First-principles data

* Zn8S7Se (Fmm2): PET-OMAD-S (machine-learned potential) (remark: doubtful: it includes the strain energy of another functional's geometry) E_f -0.46 eV per atom
* rhombohedral Cr₂AlTaSe₆ (R3): LDA density of states N(E) averaged over approximately EF ± 0.2 eV 0.374 states/eV per atom, spin polarization ratio near the Fermi energy -7.56 %, largest atomic spin magnetic moment 2.521 Bohr magnetons
* orthorhombic Fe₆CoNi (Amm2): vdW-DF calculated bandgap 0.00 eV
* trigonal ordered HfS₁.₅Se₀.₅ (P3m1), [0001]–[112̄0] shear strain: +2.25%: PBE+D3(BJ) calculated bandgap 0.54 eV
* monoclinic ordered Ta₀.₅Nb₀.₅VO₅ (Pm): PBE (remark: doubtful) directional harmonic mean hole mass ⟨1/mh*⟩⁻¹ 3.839 m0
* cubic barium titanate (Pm3̄m): PBE (remark: doubtful) directional harmonic mean hole mass ⟨1/mh*⟩⁻¹ 1.204 m0
* monoclinic ZnCdV₂O₇ (C2), ordered C2 structure with 100% unlike-atom pairs: PBEsol mean atomic volume 12.9 Å³ per atom
* cubic potassium chromium trifluoride (KCrF₃) (Pm3̄m), 6 GPa: LDA density of states N(E) averaged over approximately EF ± 0.2 eV 0.170 states/eV per atom, spin polarization ratio near the Fermi energy 100 %, largest atomic spin magnetic moment 3.708 Bohr magnetons [measured: KCrF3 (monoclinic perovskite (I112/m), C2/m) at ambient pressure: ordered moment = 3.34 μB (for Cr, 10 K, neutron powder diffraction)]
* cubic Eu₂SrIrO₆ (Fm3̄m): PBEsol largest atomic spin magnetic moment 6.478 Bohr magnetons
* trigonal nickel chloride (NiCl₂) (P3̄m1): rev-vdW-DF2 mean atomic volume 19.3 Å³ per atom [measured: NiCl2 (R-3m): volume = 20.31 Å³/atom (diffraction)]
* ThRu2Ge2 (I4/mmm): PBEsol mean atomic volume 17.8 Å³ per atom
* rhombohedral Cr₂AlVSe₆ (R3): MACE-MPA-0 (machine-learned potential) (remark: without LO-TO splitting) highest Γ-point phonon frequency 272 cm⁻¹
* tetragonal PbSb₂Te₄ (I4̄m2): PET-OMAD-S (machine-learned potential) mean atomic volume 33.5 Å³ per atom
* VMo3N2 (C2/m): PET-OMat-S (machine-learned potential) (remark: without LO-TO splitting) highest Γ-point phonon frequency 645 cm⁻¹
* rhombohedral Rb₂SBr₃I₃ (R3m), [0001]–[11̄00] shear strain: +4.5%: LDA E_strained − E_unstrained 1.208 meV atom⁻¹, shear component of the stress tensor 0.410 GPa
* orthorhombic GeHf₂O₆ (C222): PBE mean atomic volume 22.2 Å³ per atom
* monoclinic ordered Sb₂Se₁.₅Te₁.₅ (C2/m), 6 GPa: PBE+D3(BJ) mean atomic volume 26.2 Å³ per atom
* antiperovskite MgCo₃C (Pm3̄m): LDA mean atomic volume 10.1 Å³ per atom
* hexagonal Au₂CuSn (P6̄m2): MS2 (remark: doubtful: it includes the strain energy of another functional's geometry) E_f 0.05 eV per atom
* cubic boron phosphide: PBE mean atomic volume 11.8 Å³ per atom [measured: volume = 11.77 Å³/atom (diffraction)]
* cubic Ag₂InGe (Fm3̄m), in the unit cell of Ni₂InGe: PBEsol ⟨dNN⟩ 2.615 Å, ⟨d⟩ from the Ag site to its 8 NNs 2.615 Å
* tetragonal MgPdGa₆ (P4/mmm): MACE-MPA-0 (machine-learned potential) polycrystalline shear modulus in the Voigt-Reuss-Hill approximation 7.20 GPa, modulus of elasticity (Hill average) 20.72 GPa, C11 59.80 GPa, C12 46.45 GPa, C13 56.20 GPa, C33 100.5 GPa
* hexagonal BAl₂N₃ (P6₃mc): AM05 calculated bandgap 4.26 eV
* Pb2ZrTiO6 (P4mm), +1.5% uniaxial strain along [100]: PBE mean atomic volume 14.1 Å³ per atom